Simulation summary

Formula, Space group, System, Theory, Result, experiment
CsCoFeO₄, I4̄, transition: Curie, r2SCAN linear response, Weiss temperature from linear-response exchange parameters -2230 K; magnon band width W_mag (linear-response method) 305 meV, -
Ba₄LaSbSe₄, P4/nmm, -, DFT (PBE), net spin moment 0.00 μ_B/atom, -
SbO2F, P21/c, -, r2SCAN+rVV10, E_form -1.79 eV/atom, -
rhombohedral cesium lead fluoride, -, -, r2SCAN+rVV10, bulk modulus B0 37 GPa, -
groutite (manganese oxyhydroxide), -, -, DFT (r2SCAN), bulk modulus B0 95 GPa, "bulk modulus = 84 GPa (powder, energy-dispersive XRD in a multi-anvil press)"
FeThTe, Pnma, nonmagnetic calculation, r2SCAN+rVV10, calculated direct band gap 0.55 eV, -
CaCo₂, Fd3̄m, -, DFT (PBE), cell volume per atom 15.7 Å^3/atom, -
RbSbS₂, P1̄, -, r2SCAN+rVV10, ρ 3.85 g/cm^3; formation energy with respect to competing phases -29 meV/atom; cohesion energy 3.32 eV/atom, -
Ba₂CdH₆, Fm3̄m, -, DFT (r2SCAN), calculated energy band gap 2.13 eV, -
LiCoF₄, P2₁/c, "double counting: following, kelvin: 600", PBEsol+DMFT at 600 K, "magnetic-ion character at the poorer band edge in DMFT, set to 0 if gapless or if a wide band determines the gap 91 %", -
Pb₃HgS₄, Amm2, -, DFT (r2SCAN), E_form -0.54 eV/atom, -
ErCuSi, P6₃/mmc, -, DFT (r2SCAN), E_form -0.73 eV/atom, -
Tl₂Ag₃InTe₄, Pmn2₁, -, r2SCAN+rVV10, modulus of elasticity in shear 13.7 GPa; Young's modulus (Y) 36.4 GPa, -
U2CoOs, C2, -, DFT (r2SCAN), E_form -0.11 eV/atom, -
Li2Cr3WO8, Cc, -, r2SCAN+U, E_form -2.33 eV/atom, -
Ba₂SrWO₆, R3̄, -, HSEsol, net spin moment 0.00 μ_B/atom, -
marcasite iron disulfide, -, nonmagnetic calculation, DFT (r2SCAN), ρ 4.93 g/cm^3; cohesion energy 4.04 eV/atom, "FeS2 (marcasite, Pnnm): density = 4.8813 g/cm³ (300 K), cohesive energy = 3.92 eV per atom"
cubic spinel cadmium indate, -, -, r2SCAN+rVV10, net spin moment 0.00 μ_B/atom, -
Mn₂NiSi₆, Cmmm, -, DFT (r2SCAN), E_form -0.21 eV/atom, -
Mn₄FeSb₄, P6₃/mmc, -, DFT (r2SCAN), ρ 7.21 g/cm^3; formation energy with respect to competing phases 83 meV/atom; cohesion energy 3.21 eV/atom; DOS at the Fermi level 0.44 per eV per atom, -
SnTa₂WS₆, P6₃22, -, r2SCAN+rVV10, calculated energy band gap 0.58 eV, -
W3Mo2Cl15, C2/m, -, r2SCAN+U+rVV10, ρ 4.38 g/cm^3; formation energy with respect to competing phases 27 meV/atom, -
SrAgH3, Pm-3m, -, DFT (r2SCAN), cell volume per atom 12.5 Å^3/atom, -
Tl2AgAuS2, P-1, -, hybrid DFT (HSE06), calculated energy band gap 0.45 eV, -